Calculated properties

optB88-vdW predicts that MnI₂ (space group P3̄m1) has a spin moment of Mn of 4.40 μB. As measured, it has an ordered moment of 4.6 μB (CdI2 type, for Mn, helimagnetic phase).

DFT-r2SCAN predicts that tetragonal NdVO₄ has a volume of 14.5 Å³/atom. In experiments on it, the volume is 14.39 Å³/atom (diffraction).

BEEF-vdW predicts that Li2O (space group Fm-3m) has an isotropic shear modulus of 70.3 GPa, an isotropic Young's modulus of 164 GPa, an isotropic Poisson's ratio of 0.168, an elastic constant C11 of 204 GPa, an elastic constant C12 of 21.6 GPa and an elastic constant C13 of 21.6 GPa. In the lab, it shows a Young's modulus of 140 GPa (ceramic), a C11 of 202 GPa (300 K, inelastic neutron scattering) and a C12 of 25 GPa.

DFT-HSE06 gives calcite CaCO₃ a static dielectric constant of 7.8. Measurements on it find a static permittivity of 8 (calcite, 300 K).

r2SCAN+D4 predicts that Rb₅Li₆B₁₁O₂₂ (space group C2) has a formation energy of -2.52 eV/atom.

r2SCAN+D3 gives tetragonal LaOCl (space group P4/nmm) a formation energy of -3.57 eV/atom. Measurements on LaOCl (P4/nmm) find a formation enthalpy of -1014 kJ/mol (powder, average of published experimental values).

vdW-DF-cx predicts that Os₂Si₃ (space group Pbcn) has a volume of 14.0 Å³/atom. In experiments on Os2Si3 (Pbcn), the volume is 13.74 Å³/atom (diffraction).

DFT-r2SCAN predicts that K₂Mn(SO₄)₂·2H₂O (space group P1̄) has a formation energy of -1.64 eV/atom. Experimentally, K2Mn(SO4)2(H2O)2 (phase not stated) has a formation enthalpy of -743.7 kcal/mol (298 K).

PBE0 gives sursassite Mn₂Al₃Si₃O₁₁(OH)₃ a spin moment of Mn of 4.29 μB.

DD-r2SCANH with spin-orbit coupling predicts that La3CuO2S3 (space group Pnma) (on the r2SCAN structure) has a theoretical band gap of 2.09 eV.

DFT (LDA) predicts that C15 LuIr₂ has a lattice constant a of 7.373 Å. Experimentally, it has a = 7.453 Å (diffraction).

HSE06+D3, Reuss's bound, as under hydrostatic pressure gives CuMnO₂ (space group C2/m) a bulk modulus of 118 GPa. Measurements on it find a bulk modulus of 116 GPa (monoclinic distorted delafossite, powder, synchrotron XRD in diamond anvil cell).